Computed values

rocksalt HfC (Fm3̄m) by PET-OMat, Reuss's bound at 300 K, on a structure that the potential relaxed and DFT didn't => compression modulus 231 GPa; vs lab value: bulk modulus = 241 GPa (298 K)
1T-ZrS₂ by r2SCAN+rVV10 (remark: the highest polar mode's) => long-wavelength transverse optical (TO) phonon frequency 328 cm^-1
Bi12TiO20 (I23) by r²SCAN => average volume per atom 16 Å3/atom; vs lab value: volume = 16.09 Å³/atom (293 K, diffraction)
GaDy₄SbS₉ (Aea2) by revPBE => a-axis length 13.638 Å, b-axis lattice constant 14.023 Å, c 14.362 Å; vs lab value: a = 13.476, b = 13.81, c = 14.011 Å (293 K, diffraction, on the paper's own axes)
wurtzite AlN (P63mc) by BEEF-vdW => average volume per atom 11 Å3/atom; vs lab value: volume = 10.43 Å³/atom (diffraction)
SrTa2O6 (Pnma) by HSEsol => formation energy per atom -3.2 eV atom⁻¹
rutile TiO₂ (P4₂/mnm) by AM05 => stiffness matrix element C33 496 GPa, stiffness matrix element C44 120 GPa, stiffness matrix element C66 225 GPa; vs lab value: C33 = 484 GPa (rutile, single crystal, 293 K), C44 = 124.43 GPa (rutile, single crystal, 298 K), C66 = 192 GPa
γ-CuCl by revPBE => formation energy per atom -0.3 eV atom⁻¹; vs lab value: formation enthalpy = -134.7 kJ/mol, or -0.698 eV/atom (zincblende, 298 K)